When zircon terbium orthovanadate is calculated with vdW-DF3-opt2, the K0 is 139 GPa. Measurements on it find a bulk modulus of 122 GPa (zircon, powder, 300 K, high-pressure synchrotron XRD).

When Mg10Si3O14(OH)4 (Pnn2, #34) is calculated with revTPSS, the K0 is 145 GPa. When Mg10Si3O14(OH)4 (superhydrous phase B, Pnnm) is measured, the bulk modulus is 142.6 GPa (quartz pressure standard, diamond anvil cell).